Calculated properties

When Ga1 O4 P1 (C2221) is measured, the volume is 13.89 Å³/atom (diffraction). We ran PBE on Ga1 O4 P1 (C222₁, No. 20) and found that its mean atomic volume is 15.0 Å³ per atom.
We ran PBE on CsBeF3 (Pnma) and found that its ΔH_f is -3.14 eV per atom.
In experiments on MnO (rock-salt, Fm-3m), the ordered moment is 4.7 μB (for Mn). We ran PBE+U on wurtzite MnO (P63mc) and found that its largest local moment is 4.06 Bohr magnetons, its μ_0M_s is 0.00 T and its min(E_non-FM) − E_FM is -114 meV per magnetic atom.
When B1 Ba2 C3 N3 (P1̄, No. 2) is calculated with r²SCAN, the ΔH_f is -0.59 eV per atom.